GGA-PBEsol predicts that zirconium incorporated on the hafnium sublattice in Al2HfPt4Sc in P-6m2 (1 of 4 replaced) has a density of states within about 0.4 eV of the Fermi level of 0.492 states/eV per atom.
r²SCAN predicts that Au5SnY6 in Cmmm has a density of states within about 0.4 eV of the Fermi level of 0.599 states/eV per atom.
HSE gives Ge2Pt2Zn in P-3m1 (remark: doubtful: it includes the strain energy of another functional's geometry) a formation energy of -0.44 eV/atom.
r²SCAN predicts that iodine incorporated on the tellurium sublattice (next to 3 Cu and 1 Ga) in CuGaTe2 (copper gallium ditelluride) in P3m1 (1 of 18 replaced) has a substitution energy of 0.39 eV.
HSE gives Ag4Co3IrTe8 in R-3m (remark: doubtful: it includes the strain energy of another functional's geometry) an energy of mixing from AgIrTe2 and AgCoTe2 in the R-3m structure of 5.283 meV/atom.
rVV10 gives an atomically thin sheet of GaInSeTe in P63mc (layer count 1) a calculated band gap of 1.36 eV.
optB88-vdW predicts that a (010) slab of N2STi2 in Cmc21 (5.9 Å slab) has an ionization energy of 5.54 eV.
optB86b-vdW gives an atomically thin sheet of Bi2S3Sb2Te3 a calculated gap between filled and empty levels of 0.177 eV.
r²SCAN gives cadmium incorporated on the bismuth sublattice in BiGaO3 in Pcca (1 of 8 replaced) a substitution energy of 1.72 eV.
Experimentally, undoped Zn3V2O8 (Cmce) has a band gap of 2.96 eV (powder, UV-vis absorption edge with integrating sphere). HSE gives cadmium incorporated on the zinc sublattice (site 1 of 2) in alpha-trizinc divanadate (1 of 6 replaced) a calculated widest gap near the Fermi level of 4.505 eV and a calculated gap between filled and empty levels of 4.505 eV.
HSE gives the (11-20) surface of CdGa4Sb4S in R3m (6.4 Å film) a mean distance to the nearest neighbour of 2.561 Å, a distance between the film's outermost nuclei of 4.900 Å and a shortest distance between two atoms of 2.232 Å.
r²SCAN gives a (11-20) slab of AsHfPTi in P-3m1 (5.4 Å slab) a surface energy of 1.72 J/m2.
r²SCAN gives a (11-20) slab of C4MoTi2V in R3m (7.5 Å slab) a mean distance to the nearest neighbour of 2.011 Å, a distance between the film's outermost nuclei of 6.189 Å and a shortest distance between two atoms of 1.907 Å.
HSE predicts that a (100) slab of TiV3 in P4/nmm (7.5 Å slab) has a calculated band gap of 0.00 eV.
LDA predicts that a (010) slab of CsF5Rb4 in C2/m (8.0 Å slab) has an electron affinity of 0.55 eV.
r2SCAN+rVV10 predicts that Al2Ga3InN6 in Pmm2 has a calculated widest gap near the Fermi level of 1.855 eV and a calculated gap between filled and empty levels of 1.855 eV.